formula & symmetry & functional & elastic constant C33 [GPa] & elastic constant C44 [GPa] & elastic constant C66 [GPa] & measured \\
\hline
2H-S$_{2}$Sn & #164 & vdW-DF3-opt2 & 30.1 & 11.1 & 45.0 & C33 = 39 GPa (2H (also labelled 1T), trigonal berndtite, single crystal, 295 K, rho*v_L^2 from time-domain Brillouin scattering velocity) \\
cubic perovskite BaO$_{3}$Zr & - & HSE06+D3 & 346 & 95.1 & 95.1 & - \\
h-HoMnO$_{3}$ & - & DFT-HSE06 & 345 & 108 & 62.6 & - \\
FeCr2O4 & Fd-3m & DFT-r2SCAN & 257 & 81.0 & 81.0 & C44 = 116.7 GPa (chromite, single crystal, 298 K) \\
Al$_{2}$Mn$_{3}$O$_{12}$Si$_{3}$ garnet & - & LAK & 308 & 94.4 & 94.4 & C44 = 95 GPa (295 K, Brillouin scattering) \\
chalcopyrite CuInSe$_{2}$ & - & revPBE+D3 & 77.8 & 29.6 & 29.4 & - \\
Cs2AgBiBr6 & Fm-3m & revPBE+D3 & 38.1 & 7.5 & 7.5 & C44 = 10.1 GPa (single crystal, 293 K, Brillouin light scattering) \\
CsCl-type CoTi & - & rev-vdW-DF2 & 244 & 63.3 & 63.3 & C44 = 68 GPa (rectangular parallelepiped resonance) \\
hexagonal GaS & - & r2SCAN+D3 & 37.0 & 9.7 & 45.8 & C33 = 36 GPa (295 K, ultrasound), C44 = 9.96 GPa, C66 = 44.3 GPa (Brillouin scattering by Polian et al.) \\
AsFe$_{2}$ & #129 & vdW-DF2 & 137 & 14.2 & 21.0 & - \\
CuCrO2 & R-3m & DFT-HSE06 & 483 & 28.8 & 86.7 & C33 = 470 GPa (experimental value quoted from Aktas et al.) \\
Si$_{2}$Zr & #63 & rVV10 & 264 & 99.1 & 103 & - \\
monticellite (CaMgO$_{4}$Si) & - & r2SCAN0 & 242 & 67.1 & 54.8 & - \\
alpha-Bi$_{2}$Mg$_{3}$ & #164 & r2SCAN+D3 & 81.9 & 17.0 & 18.5 & - \\
rock-salt CaTe & - & B3LYP & 76.7 & 20.8 & 20.8 & - \\
As$_{2}$CuO$_{4}$ & #135 & rVV10 & 130 & 4.7 & 25.8 & - \\
B1 MgS & - & optB88-vdW & 146 & 56.6 & 56.6 & - \\
chrysoberyl (Al$_{2}$BeO$_{4}$) & - & rVV10 & 482 & 132 & 127 & - \\
B2 AgLa & - & r2SCAN+rVV10 & 74.0 & 23.6 & 23.6 & C44 = 20.9 GPa (270 K, elastic constant measurement) \\
Zr2SnC MAX phase & P63/mmc & DFT-HSE06 & 244 & 98.4 & 90.3 & - \\
goslarite (ZnSO$_{4}$·7H$_{2}$O) & - & BEEF-vdW & 29.4 & 10.0 & 16.2 & - \\
spinel-type C$_{4}$K$_{2}$N$_{4}$Zn & - & vdW-DF-cx & 24.1 & 3.4 & 3.4 & - \\
H-phase AlCTi$_{2}$ & - & LAK & 300 & 123 & 132 & - \\
GdO$_{4}$V & #141 & HSEsol & 337 & 47.6 & 14.8 & - \\